{"formula": "monoclinic ordered Si0.375Ge0.625", "sg": "Pm, No. 6", "xc": "GFN1-xTB (tight binding)", "volume [Å³/atom]": 23.4}
{"formula": "hexagonal ordered W0.5Mo0.5Co3", "sg": "P-6m2, No. 187", "case": "at 15 GPa", "xc": "EAM (force field)", "volume [Å³/atom]": 11.3}
{"formula": "tetragonal HfO2", "sg": "P42/nmc, No. 137", "xc": "revPBE", "volume [Å³/atom]": 11.5, "experiment": "HfO2 (P21/c): volume 11.53 Å³/atom (diffraction)"}
{"formula": "rhombohedral CsGeBr3", "xc": "PBE+D3", "volume [Å³/atom]": 35.8}
{"formula": "In2Sc3N5", "sg": "R-3m", "xc": "PET-OMAD-S (machine-learned potential)", "volume [Å³/atom]": 11.7}
{"formula": "monoclinic ZrO2", "sg": "P21/c", "case": "-1.5% biaxial strain in the (001) plane", "xc": "PET-MAD-S 1.6 (machine-learned potential)", "volume [Å³/atom]": 11.6, "experiment": "unstrained ZrO2 (P21/c): volume 11.73 Å³/atom (298 K, diffraction)"}
{"formula": "cubic Li2AgIn", "sg": "F-43m, No. 216", "xc": "PBE", "volume [Å³/atom]": 17.9, "experiment": "volume 17.74 Å³/atom (diffraction)"}
{"formula": "monoclinic Al2B3N2P3", "sg": "Cm, No. 8", "case": "[010] axis strained uniaxially by +1.5%", "xc": "LDA", "volume [Å³/atom]": 11.8}
{"formula": "tetragonal BaPbNb2O6", "sg": "P4/mmm, No. 123", "case": "at 10 GPa", "xc": "CHGNet 0.3.0 (machine-learned potential)", "volume [Å³/atom]": 13.3}
{"formula": "rhombohedral GaScAl2O6", "sg": "R3, No. 146", "xc": "MACE-MPA-0 (machine-learned potential)", "volume [Å³/atom]": 9.8}
{"formula": "Y3Au3Sb4", "sg": "I-43d", "case": "+2.4% biaxial strain in the (001) plane", "xc": "PET-MAD-S 1.6 (machine-learned potential)", "volume [Å³/atom]": 24.9, "experiment": "unstrained Y3Au3Sb4 (I-43d): volume 23.66 Å³/atom (diffraction)"}
{"formula": "tetragonal Pb2ZrTiO6", "sg": "I4mm, No. 107", "xc": "SevenNet-l3i5 (machine-learned potential)", "volume [Å³/atom]": 14.2}
{"formula": "ideal β-cristobalite GeO2", "xc": "SevenNet-0 (machine-learned potential)", "volume [Å³/atom]": 21.3, "experiment": "GeO2 (P42/mnm): volume 9.21 Å³/atom (diffraction)"}
{"formula": "orthorhombic GaAlNP", "sg": "Pmm2, No. 25", "case": "-2% biaxial strain parallel to (001)", "xc": "SevenNet-l3i5 (machine-learned potential)", "volume [Å³/atom]": 15.0}
{"formula": "orthorhombic Co5PdGe2Si", "sg": "Amm2, No. 38", "xc": "PBE", "volume [Å³/atom]": 12.6}
{"formula": "rhombohedral SrMgSeTe", "sg": "R3m, No. 160", "xc": "r2SCAN", "volume [Å³/atom]": 28.6}